## CsPbBrI2 perovskite (P4/mmm, tetragonal)
DFT-PBEsol results
formation energy from the elements: -1.25 eV/atom

## Na2Ta2O3S3 (R3, rhombohedral)
DFT-HSE06 results
calculated band gap E_g: 1.95 eV

## Si3GeSSe7, freestanding sheet
DFT-PBE results
remark: doubtful
electron work function: 5.40 eV

## MnFeCo3Ni3 (P-4m2, tetragonal)
r2SCAN+rVV10 results
remark: doubtful: it includes the strain energy of another functional's geometry
formation energy from the elements: -0.08 eV/atom

## GaAl2Sb3 (I-4m2, tetragonal), uniaxial strain ∥ [001]: +0.5%
DFT-r2SCAN results
CBM effective mass: 0.12 m_0

## W2GeSiO8 (P3m1, trigonal)
MACE-MPA-0 (machine-learned potential) results
cell volume per atom: 23.1 A^3/atom

## ordered Hg0.5Zn0.5Se (P3m1, trigonal), ε_biax = -1.6% in the (10-10) plane
DFT (LDA) results
strain energy per atom: 3.641 meV/atom
average in-plane stress (tensile positive): -1.485 GPa

## Ba2TiSnO6 (P4mm), on the lattice of Pb2TiSnO6
GW (G0W0 from PBE) results
calculated minimum vertical band gap: 3.322 eV

## Sr2Hg4TlIn (R-3m, rhombohedral)
DFT-PBEsol results
N(E) within ~0.2 eV of E_F: 0.479 states/eV per atom

## CdInTeSe (P4/mmm, tetragonal), uniaxial strain ∥ [110]: +4.5%
DFT-PBEsol results
average transverse strain: -0.855 %

## ordered Al0.75In0.25P (P-43m, cubic), ε_biax = +0.5% in the (001) plane
DFT-PBEsol results
hole effective mass m_h* harmonically averaged over directions: 0.351 m_0
strain energy per atom: 0.366 meV/atom
average in-plane stress (tensile positive): 0.559 GPa

## ZrSiO4 (zirconium orthosilicate) (Pmmm, orthorhombic)
MACE-MPA-0 (machine-learned potential) results
formation energy from the elements: -2.85 eV/atom
measured: ZrSiO4 (phase not stated): formation enthalpy -2024 kJ/mol, or -3.4961 eV/atom (single crystal, 298.15 K, derived from oxide decomposition equilibrium)

## TiSiO4 (titanium orthosilicate) (Cmmm, orthorhombic), uniaxial strain ∥ [001]: +1.5%
DFT-PBEsol results
lattice parameter a: 6.199 Å
b-axis lattice constant: 6.277 Å
unit cell dimension c: 2.827 Å
calculated density: 4.225 g cm⁻³
mean distance to the closest neighbouring atom: 1.827 Å
shortest O–X distance (X in the first shell): 1.798 Å

## ScAuGe (F-43m, cubic)
DFT-PBEsol results
cell volume per atom: 19.9 A^3/atom
measured: ScAuGe (P63mc): volume 18.34 Å³/atom (diffraction)

## GeF2 (germanium difluoride) (P2_12_12_1, orthorhombic)
rev-vdW-DF2 results
longest F–X distance (X = first-shell neighbor): 1.922 Å

## CdBiO2Cl (P21/m), -1% uniaxial strain along [001]
PBE+D3 results
remark: doubtful
hole effective mass m_h* harmonically averaged over directions: 1.421 m_0